{"formula": "Cs1 Fe1 O2", "sg": "P212121", "lab value": "Cs1 Fe1 O2 (Pbca): ordered moment 3.9 μB (for Fe, neutron powder diffraction)", "xc": "r²SCAN+U", "largest site-resolved magnetic moment [μ_B]": 3.67, "magnetic polarization J [T]": 0.00, "magnetic energy difference ΔE = E_other − EFM (lowest-energy other order) [meV per magnetic atom]": -349.2}
{"formula": "Cs1 Rb1 Se1", "sg": "Pnma", "xc": "r²SCAN+rVV10", "atomic volume [Å³ per atom]": 40.1}
{"formula": "Ga1 La1 Mn6 Sn5", "sg": "R3m", "xc": "r2SCAN meta-GGA", "atomic volume [Å³ per atom]": 20.5}
{"formula": "Fe3 O5", "sg": "C2/m", "xc": "r2SCAN meta-GGA", "largest site-resolved magnetic moment [μ_B]": 3.77, "magnetic polarization J [T]": 0.00}
{"formula": "Na1 O5 Rb1 Ti2", "sg": "Cm", "xc": "r²SCAN+rVV10", "atomic volume [Å³ per atom]": 15.3}
{"formula": "B11 Be7", "sg": "C222", "xc": "DFT (PBE)", "bulk modulus B [GPa]": 206}
{"formula": "CdB2O4", "sg": "Pc", "xc": "r2SCAN meta-GGA", "ΔHf [eV/atom]": -2.19}
{"formula": "Rb4I3", "sg": "I4/mmm", "xc": "HSE06 hybrid DFT", "computed band-gap energy [eV]": 0.00}
{"formula": "SrTi(BO3)2", "sg": "R-3", "xc": "HSE06 hybrid DFT", "computed band-gap energy [eV]": 4.83}
{"formula": "Ca1 Fe3 O6", "sg": "C2/m", "xc": "r²SCAN+U", "atomic volume [Å³ per atom]": 12.7}
{"formula": "Na1 O8 V7", "sg": "Fmm2", "xc": "r2SCAN meta-GGA", "atomic volume [Å³ per atom]": 9.9}
{"formula": "Au1 Cl2 Rb1", "sg": "Pa-3", "xc": "r2SCAN meta-GGA", "ΔHf [eV/atom]": -1.30}
{"formula": "TaOCl2", "sg": "C2/m", "xc": "r²SCAN+rVV10", "bulk modulus B [GPa]": 49}
{"formula": "Fe1 Sb1 Zr1", "sg": "F-43m", "xc": "DFT (PBE)", "ρ [g/cm^3]": 7.63, "energy above the lowest-energy combination of other phases [meV atom⁻¹]": 36, "cohesive energy [eV/atom]": 5.05, "DOS at the Fermi level [per eV per atom]": 0.64}
{"formula": "rock-salt LaTe", "sg": "Fm-3m", "case": "compare: elements", "lab value": "volume 33.32 Å³/atom (diffraction), formation enthalpy -279.2 kJ/mol (298 K, Knudsen effusion mass spectrometry)", "xc": "DFT (PBE)", "PBE-optimized volume [Å³ per atom]": 34.12, "PBE formation energy [eV/atom]": -1.590}
{"formula": "I10 Os1 Y6", "sg": "P-1", "xc": "r²SCAN+rVV10", "ΔHf [eV/atom]": -1.39}
{"formula": "Ca2YbRuO6", "sg": "P21/c", "xc": "r2SCAN meta-GGA", "ρ [g/cm^3]": 6.00, "energy above the lowest-energy combination of other phases [meV atom⁻¹]": -4, "cohesive energy [eV/atom]": 5.59}
{"formula": "Cr1 Nb1 O4", "sg": "Cmcm", "xc": "r²SCAN+U", "atomic volume [Å³ per atom]": 10.8}
{"formula": "Cu2 Ga1 La2", "sg": "P4/mbm", "xc": "r2SCAN meta-GGA", "net magnetic moment μ [Bohr magnetons per atom]": 0.00}
{"formula": "B1 Hf5 Ir3", "sg": "P63/mcm", "xc": "r²SCAN+rVV10", "atomic volume [Å³ per atom]": 17.1}
{"formula": "9R-BaRuO3", "lab value": "BaRuO3 (3C cubic perovskite, Pm-3m): saturation moment per atom 0.16 μB", "xc": "DFT (PBE)", "largest site-resolved magnetic moment [μ_B]": 0.62, "magnetic polarization J [T]": 0.00, "spin polarization ratio at the Fermi energy (absolute value) [%]": 16}
{"formula": "Au2 In1 Th2", "sg": "P4/mbm", "xc": "r2SCAN meta-GGA", "net magnetic moment μ [Bohr magnetons per atom]": 0.00}
{"formula": "Hf3 Se1", "sg": "R3m", "xc": "r2SCAN meta-GGA", "ρ [g/cm^3]": 11.99, "energy above the lowest-energy combination of other phases [meV atom⁻¹]": 109, "cohesive energy [eV/atom]": 5.99, "DOS at the Fermi level [per eV per atom]": 0.67}
{"formula": "K2LiVO4", "sg": "C2221", "lab value": "K2LiVO4 (C2/m): volume 15.24 Å³/atom (diffraction)", "xc": "r2SCAN meta-GGA", "atomic volume [Å³ per atom]": 15.5}